{"compound": "ordered Sr0.5Ca0.5La2InN", "space_group": "I4/mmm", "method": "CHGNet 0.3.0 (machine-learned potential)", "cell volume per atom [Å^3/atom]": 27.3}
{"compound": "ordered Mg0.25Hg0.75S0.75Te0.25", "space_group": "Pmn21", "method": "r²SCAN+D4", "cell volume per atom [Å^3/atom]": 27.0}
{"compound": "ZrNb5N6 (zirconium niobium nitride)", "space_group": "R32", "method": "OFR2", "cell volume per atom [Å^3/atom]": 11.0}
{"compound": "HfFeNiSi2", "space_group": "I-4m2", "system": "-0.8% uniaxial strain along [001]", "method": "PET-OMat-S (machine-learned potential)", "cell volume per atom [Å^3/atom]": 13.4}
{"compound": "Cs2PuCl6 (dicesium hexachloroplutonate)", "space_group": "P-3m1", "expt.": "volume 32.26 Å³/atom (diffraction)", "method": "PET-OMat-S (machine-learned potential)", "cell volume per atom [Å^3/atom]": 35.2}
{"compound": "NbS2 (niobium disulfide)", "space_group": "R-3m", "system": "(0001) biaxial strain, ε = -1%", "method": "HSE06+D3(BJ)", "cell volume per atom [Å^3/atom]": 18.1}
{"compound": "Ga2S2Te", "space_group": "I41md", "system": "+0.75% biaxial strain in the (110) plane", "method": "r2SCAN meta-GGA", "cell volume per atom [Å^3/atom]": 26.3}
{"compound": "PtN2", "space_group": "Pa-3", "method": "N12", "cell volume per atom [Å^3/atom]": 9.2}